Computed values

| Formula | Space group | Case | Theory | Remark | Net moment [μB per atom] | expt. |
|---|---|---|---|---|---|---|
| La2Co17 | R-3m | - | HSE12s | - | 1.65 | - |
| Co4PtNi3 | C2/m | -2.25% (100) biaxial strain | PBEsol | - | 1.14 | - |
| V2GaS4 | I41/amd | - | HSE06 | - | 0.00 | - |
| MnRhCoSi | F-43m | -1% biaxial strain in the (001) plane | HSE12 | - | 1.28 | - |
| Ni7Sn | Fm-3m | under 1.5 GPa | SOGGA | - | 0.31 | - |
| NpSbSe | P4/nmm | - | PBEsol | - | 1.27 | - |
| TaCo | Pm-3m | under biaxial strain of -3% in the (001) plane, other dimensions fixed | HSE06 | not the ground state | 0.95 | - |
| CoAg2Al2 | R3m | ferromagnetic configuration | r2SCAN | - | 0.31 | - |
| CoPd | P3m1 | - | r2SCAN | - | 1.14 | CoPd (alloy, Fm-3m): saturation moment per atom = 1.165 μB (magnetic induction) |
| WCrNi6 | Pmm2 | ε_[010] = +2%, uniaxial | PBEsol | - | 0.00 | - |
| Mn3P | Cmcm | ε_[010] = -2.4%, uniaxial | MS-B86bl | - | 0.60 | - |
| TiFePd2 | I4/mmm | - | LDA | - | 0.57 | - |
| NbNi | P4/mmm | using the NbPd cell parameters | PBEsol | - | 0.00 | - |
| CoNi3Se4 | P-43m | - | BLYP | - | 0.17 | - |
| RuCo3GeSi3 | R3 | - | LDA | doubtful: the smearing may have much effect on the result | 0.00 | - |
| Cu3Pt2Ni | P3m1 | - | LDA | - | 0.06 | - |
| Mn2Fe2Pd3 | Imm2 | - | PBEsol | doubtful | 0.12 | - |
| Ca4V3O10 | I4/mmm | on the lattice of Sr4V3O10 | r2SCAN | - | 0.18 | - |
| NiBiF5 | C2/c | 90° spin spiral | HSE06 | - | 0.00 | - |
| MnSeO4 | Cmcm | -1.5% biaxial strain in the (001) plane | revTPSS | - | 0.83 | - |
| TiNb3CrN5 | Imm2 | - | r2SCAN | - | 0.23 | - |
| OsPd8 | I4/mmm | - | LDA | - | 0.00 | - |
| CaCoS2O8 | C2/m | parallel spin alignment | LDA+U | - | 0.25 | - |
| Fe3Pt | Immm | - | mBEEF | - | 2.25 | Fe3Pt (Cu3Au type, Pm-3m): saturation moment per atom = 2.24 μB (0 K, ordered state) |
| FeGaIn | Pmmm | spins alternating (010) planes | r2SCAN | - | 0.00 | - |
| Fe2Ga2O5 | P-3m1 | ferromagnetic configuration | PBEsol+SOC | - | 0.91 | - |
| MgTi3Fe8 | R3m | - | BEEF-vdW | doubtful | 1.01 | - |
| Mo2FeB2 (molybdenum iron boride) | P4/mbm | - | WC | - | 0.36 | - |
| Ti2FeF9 | P-3m1 | - | PBEsol+SOC | - | 0.25 | - |
| BaVO3 | Pm-3m | +3% uniaxial strain along [111], other dimensions held | PBEsol | doubtful | 0.06 | - |
| AgNi2VS4 | P-42m | -1% (001) biaxial strain | HSE06 | - | 0.25 | - |
| Sr2LuFeO6 | Fm-3m | - | mBJ | not the ground state | 0.30 | - |